Q: What does DFT (LDA) give for cubic BaMoO3?
A: The electronic DOS in a window of about ±0.2 eV centered on the Fermi energy is 0.392 states/eV per atom.

Q: What does PBEsol+SOC give for ScY (No. 187) (under biaxial strain of +2.4% in the (0001) plane, other dimensions fixed)?
A: The electronic DOS in a window of about ±0.2 eV centered on the Fermi energy is 1.971 states/eV per atom and the mean Fermi velocity ⟨vF⟩ is 2.413 10⁵ m/s.

Task: estimate the DFT-PBEsol result for ZrSi5N8 (I-4) (on the lattice of GeSi5N8).
Answer: electron effective mass m* 1.04 m_0

Task: estimate the rSCAN result for Pb2S6TiZr (No. 38).
Answer: calculated lowest direct band-gap energy E_dir 1.222 eV

Q: What does MS2 give for defect chalcopyrite Ga2HgSe4?
A: The electron effective mass m* is 0.14 m_0.

Q: What does PBE+D2 give for CdSe2Zn (No. 115)?
A: The calculated band-gap energy is 0.68 eV.
In the lab, CdSe2Zn (alloy, F-43m) shows a band gap of 2.1 eV (experimental value quoted from Adachi's 2009 compilation).

Task: estimate the SevenNet-l3i5 (machine-learned potential) result for GeO4Si (No. 65) (-1.2% strain applied along the [100] axis).
Answer: volume per atom 8.7 Å3/atom

Task: estimate the DFT (r2SCAN) result for Ag2O21Ta8 (No. 12).
Answer: calculated lowest direct band-gap energy E_dir 2.636 eV

Task: estimate the PET-OMAD-S (machine-learned potential) result for RbLuAg8Sb4 (C2/m) (remark: without LO-TO splitting).
Answer: highest phonon wavenumber at q = 0 (without LO–TO splitting) 178 cm-1

Q: What does PBE+D3(BJ) give for BiScSe8Ta2 (No. 3)?
A: The volume per atom is 24.4 Å3/atom.

Q: What does HSEsol give for HfO6Sr2Ti (No. 127) (remark: doubtful: it includes the strain energy of another functional's geometry)?
A: The energy relative to the ordered I4/m structure is 1.427 meV atom⁻¹.

Q: What does PET-MAD-S 1.6 (machine-learned potential) give for Ag3NbS4 (No. 215) (remark: without LO-TO splitting)?
A: The highest phonon wavenumber at q = 0 (without LO–TO splitting) is 387 cm-1.

Task: estimate the DFT (LDA) result for Al2BaHfO6 (No. 155).
Answer: reciprocal of the direction-averaged inverse hole effective mass 1.017 m_0

Q: What does DFT-PBEsol give for a freestanding sheet of S2W (+0.75% in-plane uniaxial strain perpendicular to the shortest lattice vector)?
A: The E(ε) − E(0) is 0.853 meV atom⁻¹ and the σ2D (uniaxial, tensile positive) is 1.157 N/m.

Task: estimate the PET-OMAD-S (machine-learned potential) result for B2N4ScY (No. 123) (remark: without LO-TO splitting).
Answer: highest phonon wavenumber at q = 0 (without LO–TO splitting) 943 cm-1

Q: What does rigid-ion Morse (force field) give for ilmenite-type O3SnZn (+1.5% (0001) biaxial strain) (remark: without LO-TO splitting)?
A: The highest phonon wavenumber at q = 0 (without LO–TO splitting) is 740 cm-1.